{"formula": "B2 nickel monoaluminide", "xc": "rVV10", "formation energy from the elements [eV per atom]": -0.6, "experiment": "formation enthalpy = -28.3 kcal/mol (CsCl type, 298 K)"}
{"formula": "B1 lead telluride", "xc": "PBE", "average volume per atom [Å^3/atom]": 35, "experiment": "volume = 33.73 Å³/atom (diffraction)"}
{"formula": "antifluorite potassium telluride", "xc": "RPBE", "computed minimum direct energy gap [eV]": 2.24}
{"formula": "rock-salt KBr", "sg": "Fm-3m", "xc": "r2SCAN+D3", "remark": "of the electrons alone, at long wavelengths", "refractive index n": 1.57, "linear birefringence": 0.000, "experiment": "refractive index = 1.56 (at 632 nm)"}
{"formula": "K3Nb2AsSe11", "sg": "Cc", "xc": "PBE", "formation energy from the elements [eV per atom]": -0.7}
{"formula": "tetragonal TlInSe2", "sg": "I4/mcm", "xc": "r2SCAN+D3", "bulk modulus K [GPa]": 31}
{"formula": "Nb4AlC3 MAX phase", "xc": "BLYP", "effective isotropic shear modulus μ [GPa]": 132, "polycrystalline elastic modulus E [GPa]": 323, "Poisson's ratio (polycrystalline average)": 0.225, "C11 [GPa]": 386, "C12 [GPa]": 111, "C13 [GPa]": 116, "experiment": "shear modulus = 127 GPa (413 MAX phase), Young's modulus = 306 GPa (413 MAX phase), Poisson's ratio = 0.2 (413 MAX phase)"}
{"formula": "monoclinic Zn2MoO4(SeO3)", "sg": "P2_1", "case": "on the r2SCAN structure", "xc": "mBJ", "computed bandgap [eV]": 4.4}
{"formula": "rocksalt rubidium chloride", "sg": "Fm-3m", "xc": "r2SCAN0", "effective isotropic shear modulus μ [GPa]": 8.51, "polycrystalline elastic modulus E [GPa]": 21.9, "Poisson's ratio (polycrystalline average)": 0.286, "C11 [GPa]": 40.7, "C12 [GPa]": 5.2, "C13 [GPa]": 5.2, "experiment": "shear modulus = 7.8 GPa, Young's modulus = 21 GPa (cubic, polycrystal, 293 K), Poisson's ratio = 0.297 (isotropic average of measured elastic constants), C11 = 36.45 GPa (rock salt, single crystal), C12 = 6.153 GPa (NaCl type, single crystal, 298 K, adiabatic)"}
{"formula": "orthorhombic KY(TeO3)2", "sg": "Pnma", "xc": "rVV10", "average volume per atom [Å^3/atom]": 18, "experiment": "volume = 17.39 Å³/atom (298 K, diffraction)"}
{"formula": "cubic Ni2HfGa", "sg": "Fm-3m", "xc": "BLYP", "a [Å]": 6.176, "experiment": "a = 6.045 Å (diffraction)"}
{"formula": "B2 CuZn", "xc": "HSE06", "average volume per atom [Å^3/atom]": 13, "experiment": "volume = 12.77 Å³/atom (diffraction)"}
{"formula": "yttrium iron garnet (YIG)", "xc": "HSEsol", "average volume per atom [Å^3/atom]": 12, "experiment": "volume = 11.79 Å³/atom (diffraction)"}
{"formula": "h-yttrium indium oxide", "xc": "HSE06", "computed bandgap [eV]": 3.6, "experiment": "band gap = 3.8 eV (powder, diffuse reflectance edge)"}
{"formula": "cattierite (cobalt disulfide)", "xc": "rVV10", "spin moment per Co atom [Bohr magnetons]": 0.92, "experiment": "ordered moment = 0.9 μB (pyrite type, for Co, neutron diffraction and NMR)"}
{"formula": "cubic praseodymium dihydride", "xc": "OFR2", "formation energy from the elements [eV per atom]": -0.7, "experiment": "formation enthalpy = -47.4 kcal/mol, or -0.685 eV/atom (298 K)"}
{"formula": "trirutile zinc tantalate", "xc": "PBEsol", "remark": "of the electrons alone, at long wavelengths", "refractive index n": 2.38, "linear birefringence": 0.0793}
{"formula": "CaMn2O4", "sg": "Pbcm", "xc": "HSE06+D3", "computed minimum direct energy gap [eV]": 3.75}
{"formula": "villiaumite (sodium fluoride)", "xc": "HSEsol", "a [Å]": 4.583, "experiment": "a = 4.619 Å (villiaumite)"}
{"formula": "orthorhombic chromium monoboride", "xc": "optB86b-vdW", "formation energy from the elements [eV per atom]": -0.5, "experiment": "formation enthalpy = -75.3 kJ/mol (298.15 K)"}
{"formula": "orthorhombic Ba2GdInTe5", "sg": "Cmc2_1", "xc": "optB88-vdW", "formation energy from the elements [eV per atom]": -1.4}
{"formula": "hcp scandium", "xc": "vdW-DF2", "average volume per atom [Å^3/atom]": 25, "experiment": "volume = 24.81 Å³/atom (diffraction)"}
{"formula": "hexagonal Hg3AsS4Cl", "sg": "P6_3mc", "xc": "r2SCAN0", "computed minimum direct energy gap [eV]": 3.64}
{"formula": "HfGeO4", "sg": "I41/a", "xc": "r2SCAN+D4", "bulk modulus K [GPa]": 242, "experiment": "bulk modulus = 242 GPa"}